DFT results

r²SCANh run on Zr₂SiN₄ (space group Fd-3m, no. 227) finished: calculated band-gap energy = 0.00 eV
r²SCAN+rVV10 run on K₂S (dipotassium sulfide) (space group Fm-3m, no. 225) finished: modulus of elasticity in shear = 10 GPa, E = 25 GPa
r²SCAN+D4 run on Sb₈Te₃ (space group R-3m, no. 166) finished: heat of formation = -0.05 eV/atom
DFT-r2SCAN run on CuMg₂AlTe₄(110) slab (space group I-4, no. 82) finished: γ_surf = 0.60 J/m2
DFT-r2SCAN run on LiCdAl₃As₄(110) slab (space group P-43m, no. 215) finished: γ_surf = 0.65 J/m2
DFT-r2SCAN run on ThNiH₃ (space group Cmcm, no. 63) finished: ρ_calc = 9.38 g/cc, formation energy with respect to competing phases = 21 meV atom⁻¹, cohesive energy = 4.01 eV/atom, density of states at the Fermi level = 0.28 per eV per atom
DFT-r2SCAN run on MnN (space group P4/mmm) finished: maximum magnetic moment on an individual atom = 3.45 Bohr magnetons, volume magnetization μ0M = 0.20 T, abs(P(EF)) = 12 %, energy of the lowest non-ferromagnetic order relative to the ferromagnetic state = -163 meV per magnetic atom [experiment: MnN (theta-MnN, tetragonally distorted NaCl type, I4/mmm): ordered moment = 3.3 μB (for Mn, 300 K, neutron powder diffraction)]
DFT-HSE06 run on SnO2 (space group Pnma) finished: calculated band-gap energy = 3.08 eV [experiment: SnO2 (P42/mnm): band gap = 3.6 eV (bulk)]
DFT-HSE06 run on Rb₂NaGdH₆ (space group Fm-3m, no. 225) finished: heat of formation = -0.27 eV/atom
DFT-r2SCAN run on Ta2Ir2GeSi (space group P-4m2) finished: net magnetic moment μ = 0.00 μB per atom
r²SCAN+rVV10 run on Rh3GaAs2 (space group Pnma) finished: modulus of elasticity in shear = 79 GPa, E = 208 GPa
DFT-r2SCAN run on Ho₂LuRu₂Si₃ (space group Cmcm, no. 63) finished: incompressibility = 120 GPa
r²SCAN+rVV10 run on Ca₃PbSe₄ (space group I4/mmm, no. 139) finished: heat of formation = -1.91 eV/atom
r²SCAN+rVV10 run on Mg₁₀ZnO₁₀(OH)F (space group R3m, no. 160) finished: ρ_calc = 3.81 g/cc, formation energy with respect to competing phases = 25 meV atom⁻¹, cohesive energy = 5.10 eV/atom
DFT-r2SCAN run on SrP3 (space group C2/m) finished: incompressibility = 51 GPa
DFT-PBEsol run on TiTaFeCoAs₂ (space group Pmn2₁, no. 31) finished: ρ_calc = 9.38 g/cc, formation energy with respect to competing phases = -12 meV atom⁻¹
DFT-r2SCAN run on SmCoGe₂(170) slab (space group Cmcm, no. 63) finished: WF = 4.13 eV
r²SCAN+rVV10 run on LaInSe (space group P4/nmm, no. 129) finished: ρ_calc = 6.45 g/cc, formation energy with respect to competing phases = 134 meV atom⁻¹, cohesive energy = 4.64 eV/atom, density of states at the Fermi level = 0.42 per eV per atom
DFT-r2SCAN run on La2Cu2Te (space group R-3m), (01-12) surface finished: WF = 3.45 eV
r²SCAN+rVV10 run on Ba₃SbTe (space group P3m1, no. 156) finished: heat of formation = -1.35 eV/atom
r²SCAN+U run on Mn₂Ti₃SnO₁₂ (space group C2/m, no. 12) finished: ρ_calc = 4.87 g/cc, formation energy with respect to competing phases = 463 meV atom⁻¹
DFT-r2SCAN run on ScTiTaOs4Al (space group P4/mmm), (100) surface finished: γ_surf = 2.82 J/m2
r²SCAN+rVV10 run on RbSc13Hf6S32 (space group P-1) finished: calculated band-gap energy = 1.10 eV
DFT-r2SCAN run on Sr12Ga8Al6O32Te (space group I-4) finished: ρ_calc = 4.08 g/cc, formation energy with respect to competing phases = 11 meV atom⁻¹, cohesive energy = 5.53 eV/atom
r²SCAN+rVV10 run on CaPb₂S₃ (space group C2/m, no. 12), neutral S vacancy defect (VS), under sulfur-rich conditions finished: energy of formation = 3.16 eV
DFT-r2SCAN run on La₄Bi₂MgO₄ (space group Cmce, no. 64) finished: heat of formation = -2.67 eV/atom
DFT-HSE06 run on Mo₄PoTe₇ (space group P-3m1, no. 164) finished: calculated Eg^dir = 1.24 eV, calculated band gap with SOC = 1.09 eV
DFT-r2SCAN run on LaAg₁₃Al₁₂O₂₆ (space group R-3, no. 148) finished: heat of formation = -2.15 eV/atom
r²SCAN+rVV10 run on Cu3Sn (space group P-3m1) finished: heat of formation = 0.10 eV/atom [experiment: Cu3Sn (ε): formation enthalpy = -31 kJ/mol (298 K)]
DFT-r2SCAN run on Ta₁₇C₉N₁₀ (space group C2/m, no. 12) finished: net magnetic moment μ = 0.00 μB per atom
DFT-PBEsol run on LiCuAl (space group P3m1, no. 156) finished: ρ_calc = 4.16 g/cc, formation energy with respect to competing phases = -1 meV atom⁻¹, density of states at the Fermi level = 0.22 per eV per atom
r²SCAN+D4 run on Lu2Te3 (space group Fddd) finished: surface tellurium vacancy formation energy = 4.10 eV